crystal  symmetry  system  theory  remark  result  lab value
W3ReS6Se2  P3m1  -  GFN1-xTB (tight binding)  doubtful: it relaxed to a cell whose proportions differ from the given one's by over 8%  lowest zone-center optical phonon frequency (negative if imaginary) 13.63 1/cm  -
CaTiO3  P4mm  -  PBEsol  -  lowest zone-center optical phonon frequency (negative if imaginary) 134.4 1/cm; average electronic part of the relative permittivity 5.551; direction-averaged n(0) 2.356; signed birefringence (n_ε − n_ω) -0.131  CaTiO3 (Pnma): electronic permittivity 6 (300 K), refractive index 2.35 (at 589 nm); CaTiO3 (perovskite, orthorhombic, Pnma): size of the birefringence 0.002 (single crystal, at 589 nm)
Pb4CdSe3Te2  Cm  -  PBE  -  lowest zone-center optical phonon frequency (negative if imaginary) 25.93 1/cm  -
NbSe2  -  two-dimensional (2D) nanosheet, isotropic in-plane strain of +2.4%  PBEsol  -  lowest zone-center optical phonon frequency (negative if imaginary) 124.5 1/cm  -
ScAsSe2Te  -  two-dimensional (2D) nanosheet, constrained to the ScSbSe2Te lattice  PET-OMat-S (machine-learned potential)  -  lowest zone-center optical phonon frequency (negative if imaginary) 50.81 1/cm  -
In2Ga3AlP6  Cm  -  PET-OMAD-S (machine-learned potential)  -  lowest zone-center optical phonon frequency (negative if imaginary) -81.39 1/cm  -
LaHg2  P6/mmm  -  PBEsol  -  lowest zone-center optical phonon frequency (negative if imaginary) 47.34 1/cm  -
In2PAs  P-4m2  under an applied pressure of 2 GPa  PBEsol  -  lowest zone-center optical phonon frequency (negative if imaginary) 59.61 1/cm  -
MgHgZnTe3  P3m1  -4.5% biaxial (0001) strain at constant perpendicular cell length  PBE  -  lowest zone-center optical phonon frequency (negative if imaginary) 16.94 1/cm  -
ZnTe  P63mc  -  SevenNet-l3i5 (machine-learned potential)  -  lowest zone-center optical phonon frequency (negative if imaginary) 31.98 1/cm  -
TiN  -  [001] axis strained uniaxially by +1.5%  PBEsol  -  lowest zone-center optical phonon frequency (negative if imaginary) 489.1 1/cm  -
2H-CuAlO2  P63/mmc  -  PBEsol  -  lowest zone-center optical phonon frequency (negative if imaginary) 72.56 1/cm; average electronic part of the relative permittivity 5.652; direction-averaged n(0) 2.377; signed birefringence (n_ε − n_ω) -0.348  CuAlO2 (R-3m): electronic permittivity 5.1 (single crystal, in the basal plane, fit to refractive-index dispersion from interference fringes)
ReSSe  P-3m1  -  vdW-DF-cx  -  lowest zone-center optical phonon frequency (negative if imaginary) 25.90 1/cm  -
cristobalite-type BPO4  -  ε_biax = +2.25% in the (001) plane  PBEsol  -  lowest zone-center optical phonon frequency (negative if imaginary) 212.8 1/cm  -
PtS2  -  two-dimensional (2D) nanosheet, isotropic in-plane strain of +4.8%  PET-MAD-S 1.6+D3(BJ) (machine-learned potential)  -  lowest zone-center optical phonon frequency (negative if imaginary) 275.8 1/cm  -
ScAlN2  P3m1  -  PBE  -  lowest zone-center optical phonon frequency (negative if imaginary) 201.7 1/cm; average electronic part of the relative permittivity 5.878; direction-averaged n(0) 2.424; signed birefringence (n_ε − n_ω) -0.008  -